CoPt2Ni (Pmmm) was studied in EAM (force field) (remark: without LO-TO splitting), where its maximum zone-center phonon frequency (no LO-TO splitting) equals 245 cm^-1.
FeCoNi2 (Pmma, orthorhombic) (constrained to the FePtNi2 lattice) was studied in GGA-PBE, where its magnetic moment equals 1.44 μ_B/atom.
Within r²SCAN, Hf5NbN6 (P-3m1) (+1% biaxial strain in the (0001) plane, other dimensions held) is found to have a mean nearest-neighbour distance of 2.251 angstrom, a shortest N nearest-neighbour distance of 2.212 angstrom and a d_max from N to its first coordination shell of 2.281 angstrom.
Within DFT-LDA, Mn2HfTiO6 (R3) (+0.5% biaxial strain in the (0001) plane) is found to have a magnetic moment of 0.00 μ_B/atom.
Within GGA-PBEsol, zirconium monosilicide (Cmcm, orthorhombic) is found to have a volume per atom of 20.1 Å³/atom. Measurements on it find a volume of 17.49 Å³/atom (diffraction).
ordered ZnSe0.5Te0.5 (R3m, rhombohedral) (-3% biaxial (0001) strain at constant perpendicular cell length) was studied in HSE06@PBE, where its calculated direct band gap equals 1.346 eV. Experiment gives unstrained ZnSe0.5Te0.5 (alloy, F-43m) a band gap of 2.12 eV.
lanthanum niobate (P-4m2, tetragonal) was studied in GGA-PBE (remark: without LO-TO splitting), where its maximum zone-center phonon frequency (no LO-TO splitting) equals 610 cm^-1. In experiments on LaNbO4 (monoclinic fergusonite, C2/c), the highest zone-centre phonon is 803.4 cm⁻¹ (powder, 300 K, Raman spectroscopy).
SrZn2Sb2 (P-3m1, trigonal) (+1.5% [11-20] uniaxial strain) was studied in GGA-PBEsol, where its total energy per atom referenced to zero strain equals 1.210 meV/atom and its axial stress under uniaxial loading (tensile positive) equals 1.086 GPa.
Within mBJ, ordered Sc0.75Ga0.25N (Pm, monoclinic) is found to have a calculated energy band gap of 2.16 eV.
V2Mo2SSe7 (P3m1) was studied in r2SCAN+rVV10, where its magnetic moment equals 0.16 μ_B/atom.
thallium chloride (Pm-3m, cubic) was studied in PW91, where its electron effective mass equals 0.21 mₑ. In experiments on it, the electron mass is 0.56 m_e (CsCl structure, polaron mass, R point).
Within PBE0, beta-quartz germanium dioxide is found to have a calculated energy band gap of 5.44 eV. Experiment gives GeO2 (rutile, P42/mnm) a band gap of 4.68 eV (10 K, optical absorption).
Ag2PdSn (Pm, monoclinic) (-0.8% [100] uniaxial strain) was studied in GGA-PBE, where its volume per atom equals 18.3 Å³/atom.
Within MACE-MPA-0 (machine-learned potential), ordered Ta0.5Nb0.5S4 (P422, tetragonal) is found to have a ΔEf of -0.55 eV per atom.
Within PET-OMat-S (machine-learned potential), Au2CuSn3 (Cm) (-1% biaxial strain in the (010) plane) is found to have a total energy per atom referenced to zero strain of 1.551 meV/atom and a direction-averaged in-plane stress σip (positive for tension) of -1.100 GPa.
Within optB88-vdW, Mg2NbTe2 (P6_3/mmc, hexagonal) is found to have a calculated energy band gap of 0.00 eV.